Calculated properties

chalcopyrite copper aluminum diselenide by vdW-DF-cx => volume 22 Å³/atom [experiment: volume 21.54 Å³/atom (diffraction)]
β-K3AlF6 (space group I4/m) by r²SCANh => volume 15 Å³/atom
orthorhombic BaCrO4 (barium chromate) (space group Pnma) by HSEsol => volume 15 Å³/atom [experiment: volume 15.38 Å³/atom (diffraction)]
CuSO4·5H2O (space group P-1) by vdW-DF3-opt2 => volume 9 Å³/atom [experiment: volume 8.72 Å³/atom (diffraction)]
monoclinic K2S5Sn2 (space group C2/c) by DFT-HSE06 => volume 27 Å³/atom
hexagonal Lu5Si3 (space group P63/mcm) by rVV10 => volume 23 Å³/atom [experiment: volume 22.35 Å³/atom (diffraction)]
bixbyite In2O3 (space group Ia-3) by rVV10 => volume 14 Å³/atom [experiment: volume 12.94 Å³/atom (diffraction)]
hcp cadmium (space group P63/mmc) by BEEF-vdW => volume 24 Å³/atom [experiment: volume 21.59 Å³/atom (diffraction)]
hexagonal Sc5Sn3 (space group P63/mcm) by PET-MAD (a learned potential that was trained on r²SCAN), at its own relaxed structure and not DFT's => volume 23 Å³/atom [experiment: volume 22.85 Å³/atom (diffraction)]
tetragonal Ni2B (dinickel boride) (space group I4/mcm) by LAK => volume 9 Å³/atom [experiment: volume 8.82 Å³/atom (diffraction)]
yellow-phase cesium tin iodide by revPBE+D3 => volume 44 Å³/atom [experiment: volume 43.59 Å³/atom (300 K, diffraction)]
ThSi2-type BaGe2 (space group I41/amd) by r²SCAN+D4 => volume 28 Å³/atom [experiment: volume 27.76 Å³/atom (diffraction)]
B1 yttrium nitride by MS2 => volume 15 Å³/atom [experiment: volume 14.65 Å³/atom (diffraction)]
rock salt scandium nitride (space group Fm-3m) by vdW-DF3-opt2 => volume 11 Å³/atom [experiment: volume 11.39 Å³/atom (diffraction)]
tetragonal AlRe2 (space group I4/mmm) by HSE06+D3 => volume 14 Å³/atom
tetragonal YbPO4 (ytterbium phosphate) (space group I41/amd) by revTPSS => volume 12 Å³/atom [experiment: volume 11.52 Å³/atom (diffraction)]
cadmium silicon phosphide chalcopyrite by PBEsol, at 300 K with vibrations, on the crystal relaxed again in that => volume 21 Å³/atom
rock salt silver fluoride by RPBE => volume 17 Å³/atom [experiment: volume 14.89 Å³/atom (diffraction)]
B2 TiCo (space group Pm-3m) by r²SCAN0 => volume 14 Å³/atom
BiCuOSe (space group P4/nmm) by optB86b-vdW => volume 17 Å³/atom
CaF2 (space group Fm-3m) by PBEsol, at 300 K with vibrations, on the crystal relaxed again in that => volume 14 Å³/atom [experiment: volume 13.50 Å³/atom (100 K, diffraction)]
C11b CuHf2 by HSE06+D3 => volume 18 Å³/atom [experiment: volume 18.64 Å³/atom (diffraction)]
monticellite (calcium magnesium orthosilicate) (space group Pnma) by MS2 => volume 12 Å³/atom [experiment: volume 12.20 Å³/atom (diffraction)]
monoclinic Ba2Cu3NaS5 (space group C2/m) by HSE06+D3 => volume 20 Å³/atom [experiment: volume 21.12 Å³/atom (150 K, diffraction)]